DFT results

Na2TlCl5 (space group I4mm) was studied in DFT (PBEsol), where its median ħω of optical transitions equals 7.910 eV.

ScVO3 (space group Pnma) (+1% uniaxial strain along [010], other dimensions held) was studied in PBEsol+DMFT, where its maximum long-time d-shell magnetic moment in the paramagnetic phase equals 1.913 μB and its highest instantaneous on-site magnetic moment of the d electrons equals 2.136 μB.

VCo (space group Pm-3m) (+3% uniaxial strain along [111]) was studied in PBEsol+DMFT, where its computed bandgap energy equals 0.0 eV.

GeH3F (space group P21/c) was studied in rMS-RPBEl (remark: doubtful: it includes the strain energy of another functional's geometry), where its formation energy from the elements equals -0.5 eV per atom.

Pt9LiAg2 (space group P-3m1) (+0.8% biaxial strain in the (0001) plane) was studied in r2SCAN meta-GGA, where its cell volume per atom equals 15 A^3/atom.

Within HSE06 hybrid DFT, CaGa2AsPO7 (space group R3) is found to have a lattice constant a of 5.119 angstrom, a c-axis lattice parameter of 23.96 angstrom, a ρ of 3.641 g/cm^3 and a ⟨d_NN⟩ of 1.777 angstrom.

Within r2SCAN meta-GGA, ordered Sc2Te0.25S0.75 (space group I4mm) is found to have a cell volume per atom of 22 A^3/atom.

PbCaSeS (space group P4mm) was studied in r2SCAN meta-GGA, where its electron effective mass equals 0.16 m0.

Mg2Si (space group Pnma) (pressurized to 4 GPa) was studied in MACE-MPA-0 (machine-learned potential), where its cell volume per atom equals 18 A^3/atom. Experiment gives Mg2Si (Fm-3m) at ambient pressure a volume of 21.22 Å³/atom (diffraction).

Au (space group P6/mmm) was studied in r2SCAN meta-GGA, where its ρ equals 17.38 g/cm^3, its ⟨d_NN⟩ equals 2.769 angstrom, its lattice constant a equals 2.802 angstrom, its c-axis lattice parameter equals 2.769 angstrom and its average of the 8 shortest interatomic distances from the Au site equals 2.794 angstrom. Experiment gives Au (Fm-3m) a density of 19.3 g/cm³ (pure).

BaSn2Te3 (space group P-3m1) (P3m1 order with 33% unlike pairs) was studied in DFT (PBEsol), where its electron effective mass equals 0.22 m0.

Within DFT (PBEsol), FePt3Cu2 (space group P4/mmm) is found to have a lowest Γ-point phonon frequency excluding acoustic modes (imaginary reported as negative) of 90.30 cm⁻¹.

PbH3Cl (space group Cmc21) (at 1 GPa) was studied in DD-RSH-CAM, where its computed bandgap energy equals 5.8 eV.

Within LDA+SOC, GaPd2Mn (space group Fm-3m) is found to have an average DOS within approximately ±0.2 eV of the Fermi level of 0.525 states/eV per atom, a maximum local spin moment of 3.659 μB and a maximum absolute site-resolved orbital moment m_orb of 0.018 μB.

Cu3Au2Ca2 (space group C2/m) (uniaxial [001] strain of +2.4%, laterally clamped) was studied in SevenNet-0 (machine-learned potential), where its energy relative to the unstrained structure equals 3.187 meV atom⁻¹ and its uniaxial tensile stress (negative in compression) equals 2.176 GPa.

Pt5Yb (space group Cm) ((001) plane strained biaxially by -1%) was studied in SevenNet-l3i5 (machine-learned potential), where its cell volume per atom equals 17 A^3/atom.